Formula  Space group  Functional  Volume [Å3/atom]  lab value
FeRuP₈  C2, no. 5  r2SCAN  14.8  -
Li₄Bi₃  Immm, no. 71  vdW-DF3-opt2  22.5  -
TiRuTe  F4̄3m, no. 216  r2SCAN+rVV10  18.8  -
UMoO6  P4/nmm  r2SCAN  24.6  UMoO6 (P21/c): volume = 16.21 Å³/atom (diffraction)
SrB₂O₄ (strontium metaborate)  Pbcn, no. 60  r2SCAN+rVV10  12.1  volume = 12.26 Å³/atom (293 K, diffraction)
CaCl2-type platinum dioxide  -  r2SCAN  10.7  -
AgScSe₂  I4₁/amd, no. 141  r2SCAN  22.2  -
Ba₃Ge₄As₆  C2/m, no. 12  r2SCANh  30.1  -
Sr₃WO₆ (tristrontium tungstate)  P4₃, no. 78  r2SCAN+U  14.5  -
ScWMoB6  P3m1  r2SCAN  9.3  -
MoSe2  P63/mmc  HSE06+D3  18.8  -
Sc₂MgIr₂Sb₂  R3̄m, no. 166  r2SCAN  22.6  -
orthorhombic indium monosulfide  -  HSE06+D3  22.7  volume = 23.29 Å³/atom (diffraction)
MgZrNi₄  F4̄3m, no. 216  r2SCAN  13.1  -
Ag₂PtO₃  Cm, no. 8  r2SCANh  13.5  -
Ag₂BiNi₂V₂O₈(AsO₄)  C2/c, no. 15  r2SCAN+U  12.7  -
GaTeBr  Pnma, no. 62  HSE06+D3  30.7  -
Zn₇InCrSn₃ON₁₁  Pm, no. 6  r2SCAN  12.8  -
lanthanum stannate pyrochlore  -  HSE06  13.9  -
Sr3Bi2Br2  P4/nmm  r2SCAN+rVV10  34.7  -
Pt₃Sn₂Sb  Cmcm, no. 63  r2SCAN+rVV10  20.3  -
Ti2VAl5B16  P6/mmm  r2SCAN  8.3  -
Ca2Zr7O16  P-1  r2SCAN  12.5  -
ordered FeGe₀.₂₅Si₀.₇₅  Im3̄m, no. 229  PBEsol  10.6  -
OsAs2P2  P21/c  r2SCAN  17.1  -
Mg2TeS  I-42d  r2SCAN+rVV10  27.4  -
Sc₄BiS₂  Cmcm, no. 63  r2SCAN  20.9  -
Sr₂AlSiBO₇  P2₁, no. 4  r2SCAN  12.3  -
Rb₃NiO₂(O₂)  C2/m, no. 12  r2SCAN+U  20.3  -
Dy₃PbB  Pm3̄m, no. 221  r2SCAN  25.3  -
Sr₃Lu₄O₉  P2/m, no. 10  r2SCAN0  18.1  -
AgAlSe₂ (silver aluminum selenide)  P2₁2₁2₁, no. 19  r2SCAN+rVV10  24.4  AgAlSe2 (I-42d): volume = 23.83 Å³/atom (diffraction)